Calculated properties

mTASK run on silver(I) oxide (Ag2O) (Pnma, no. 62) finished: calculated energy gap = 0.00 eV [lab value: Ag2O (Pn-3m): band gap = 1.2 eV (approximate value)]
DFT-PBEsol run on MnAlSn (P4/nmm) finished: elastic stiffness constant C33 = 182.0 GPa, elastic stiffness constant C44 = 53.65 GPa, maximum spin magnetic moment on a single atom = 2.038 Bohr magnetons, E_MAE (easy axis > 0) = 0.026 meV/atom, magnetocrystalline anisotropy energy density (positive for an easy axis) = 0.244 MJ/m³, orbital contribution to the magnetic moment of the most magnetic element = 0.029 Bohr magnetons
DFT-r2SCAN run on LaTiAl2O6 (P4/mmm) finished: density of states N(E) averaged over approximately EF ± 0.2 eV = 0.132 states/eV per atom, near-EF spin polarization = 100 %, maximum spin magnetic moment on a single atom = 1.033 Bohr magnetons
DFT-r2SCAN run on Rh5Ge (C2/m, no. 12), -3% equibiaxial strain in (001) finished: atomic volume = 13.3 Å3/atom
AM05 run on B2 TiAu, under 7.5 GPa pressure finished: density of states N(E) averaged over approximately EF ± 0.2 eV = 1.645 states/eV per atom, average electron speed at the Fermi level = 2.773 10⁵ m/s, maximum spin magnetic moment on a single atom = 0.000 Bohr magnetons [lab value: TiAu (orthorhombic Pmma) at ambient pressure: ordered moment = 0.15 μB (for Ti, neutron diffraction)]
HSE06+D3(BJ) run on Eu4PdCuZn2 (P-6m2, no. 187) finished: calculated energy gap = 0.00 eV
r2SCAN+D3(BJ) run on C5H5NSe3 (P-1) (remark: doubtful) finished: static εr = 5.0
DFT-PBEsol run on CoNiSi (P63/mmc) finished: unit cell dimension a = 3.863 Å, c-axis lattice parameter = 4.862 Å, volumetric mass density = 7.700 g/cm³, ⟨dNN⟩ = 2.297 Å
DFT-HSE06 run on cubic cobalt monoxide (Fm-3m, no. 225), +0.8% equibiaxial strain in (110) (remark: not the ground state) finished: maximum spin magnetic moment on a single atom = 2.707 Bohr magnetons [lab value: unstrained CoO (Fm-3m): ordered moment = 3.8 μB (for Co, bulk)]
rigid-ion Morse (force field) run on Zn2TiO4 (P4322), +1.5% biaxial strain in the (001) plane finished: strain energy per atom = 2.971 meV/atom, average in-plane stress (σxx + σyy)/2 (tensile > 0) = 2.953 GPa
BEEF-vdW run on ZrTa2Ti3Sn3 (Amm2, no. 38), in the Hf2ZrTi3Sn3 lattice finished: density of states N(E) averaged over approximately EF ± 0.2 eV = 0.891 states/eV per atom
DFT (LDA) run on CaHgAs (P6_3/mmc, no. 194) finished: calculated energy gap = 0.00 eV
DFT-r2SCAN run on ordered In0.75Al0.25Sn (Cmmm, no. 65) finished: volumetric mass density = 6.799 g/cm³, ⟨dNN⟩ = 3.124 Å, unit cell dimension a = 4.200 Å, length of lattice vector b = 4.798 Å, c-axis lattice parameter = 20.51 Å, average of the 12 shortest interatomic distances from the Al site = 3.146 Å
DFT-HSE06 run on Mg3ZnPb2S4Se2 (P1), -1.5% biaxial strain in the (001) plane finished: atomic volume = 26.2 Å3/atom
DFT-r2SCAN run on In3GaP2As2 (Cmm2, no. 35) finished: atomic volume = 25.6 Å3/atom
DFT-HSE06 run on orthorhombic perovskite bismuth indate (Pna2_1, no. 33), under uniaxial strain of -1.6% in the [010] direction finished: calculated energy gap = 4.16 eV
DFT-PBEsol run on Co5Al (P-62m, no. 189), +1% equibiaxial strain in (0001) finished: magnetic moment = 1.12 μB per atom
AM05 run on Ru4Co2PtNi (Amm2, no. 38) (remark: doubtful: it includes the strain energy of another functional's geometry) finished: ΔHf = 0.13 eV atom⁻¹
DFT-PBEsol run on CdCoAl4O8 (F-43m, no. 216) finished: electron effective mass m* = 2.51 m_e
optB86b-vdW run on URh2Si2 (I4/mmm, no. 139), +2.4% equibiaxial strain in (110) finished: density of states N(E) averaged over approximately EF ± 0.4 eV = 1.445 states/eV per atom, maximum spin magnetic moment on a single atom = 1.842 Bohr magnetons [lab value: unstrained URh2Si2 (ThCr2Si2 type, I4/mmm): ordered moment = 1.95 μB (for U)]
HSE06+D3 run on C4H3OsO4P (Cc) finished: calculated direct gap Eg,dir = 4.276 eV
TASK run on SrHOBr (P63mc) finished: direction-averaged hole mass mh (harmonic mean) = 1.661 m_e
vdW-DF-C09 run on Ta2Nb3Hg (Cmmm, no. 65) finished: calculated energy gap = 0.00 eV
PET-OMat-S (machine-learned potential) run on Ag4SnSiS6 (Cm, no. 8) finished: ΔHf = -0.30 eV atom⁻¹